First-principles data

Within r2SCAN+D3(BJ), HfS2Cl2 (space group P-1) is found to have a calculated band gap of 2.00 eV.
Within vdW-DF-cx, LiTaN2 (space group I-42d) (remark: without LO-TO splitting) is found to have a highest optical phonon frequency at Γ of 917 cm-1.
Within GGA-PBEsol, ordered AlP0.2As0.8 (space group R3m, No. 160) is found to have an E_f of -0.46 eV per atom.
Within GGA-PBEsol, Nb4N5 (space group I4/m, No. 87) (+0.75% [100] uniaxial strain) (remark: without LO-TO splitting) is found to have a highest optical phonon frequency at Γ of 670 cm-1.
Within r2SCAN+SOC, Sr2Sc2Si2PN5 (space group P1, No. 1) is found to have a volume of 15.3 Å³/atom.
Within GGA-PBEsol, CsRbPdH4 (space group Pmmm, No. 47) is found to have an E_f of -0.29 eV per atom.
K4Na2AsBi (space group P-6m2, No. 187) was studied in SevenNet-l3i5 (machine-learned potential), where its volume equals 37.0 Å³/atom.
Within optB86b-vdW, Pd3Zn (space group P-6m2, No. 187) is found to have an E_f of -0.24 eV per atom.
Within WC, AgAlS2 (space group P3m1, No. 156) ((0001) plane strained biaxially by -3%) is found to have a volume of 17.2 Å³/atom. In experiments on unstrained AgAlS2 (P3m1), the volume is 18.14 Å³/atom (diffraction).
IrAl4 (space group R-3m) was studied in DFT-LDA, where its volume equals 15.1 Å³/atom.
Within PET-OMAD-S (machine-learned potential), LaPdGaZn (space group R3m, No. 160) is found to have an E_f of -0.61 eV per atom.
Within GGA-PBEsol, Na2CdTe2 (space group P3m1, No. 156) is found to have a softest optical mode frequency at q = 0 (negative if unstable) of 49.97 cm-1.
Within HSE, CaF2 (space group Fm-3m, No. 225) ((110) plane strained biaxially by +1%) is found to have a calculated band gap of 9.30 eV. In experiments on unstrained CaF2 (Fm-3m), the band gap is 12.5 eV.
AuCuS (space group Cmcm) was studied in GGA-PBEsol, where its density of states within about 0.2 eV of the Fermi energy equals 0.079 states/eV per atom, its G_VRH equals 21.48 GPa, its VRH Young's modulus equals 58.41 GPa, its polycrystalline Poisson's ratio ν (Hill average) equals 0.360, its polycrystalline longitudinal sound velocity equals 3.290 km s⁻¹ and its transverse sound velocity v_t of the polycrystalline aggregate equals 1.539 km s⁻¹.
Within GGA-PBEsol, TaSnSe2 (space group P-6m2, No. 187) is found to have a volume of 22.9 Å³/atom.
Within r2SCAN+SOC, PbO2 (space group C2/m, No. 12) (pressure: 6 GPa) is found to have a volume of 12.6 Å³/atom. In experiments on PbO2 (P42/mnm) at ambient pressure, the volume is 13.87 Å³/atom (diffraction).